Computed values

crystal; space group; case; experiment; functional; remark; highest-frequency Γ mode without LO–TO splitting [cm-1]
TiCu3Al2; P4/mmm; -; -; DFT-HSE06; without LO-TO splitting; 285
CsInCl2; C2/c; -; -; DFT-PBEsol; without LO-TO splitting; 150
trigonal Ag3Ga3S3Te2Se; P31m; on the lattice of In3Ga3S3Te2Se; -; r2SCAN+D3(BJ); "doubtful: a control may not isolate what it is meant to, or may not be quite as described; without LO-TO splitting"; 278
trigonal HfSn4Se10; P-3m1; -; -; r2SCAN+rVV10; without LO-TO splitting; 262
L12 MnNi3; -; -; -; MACE-MPA-0 (machine-learned potential); without LO-TO splitting; 264
tetragonal Ga5NAs4; I-4; -; -; GFN1-xTB (tight binding); without LO-TO splitting; 343
hexagonal KSe; P6_3/mmc; on the lattice of KTe; -; PET-OMat-S (machine-learned potential); without LO-TO splitting; 242
wurtzite CdS; -; +2% uniaxial strain along [0001]; CdS (F-43m): highest zone-centre phonon 246 cm⁻¹ (film, 4.1 nm, 100 K, in situ resonant Raman); DFT-PBEsol; without LO-TO splitting; 291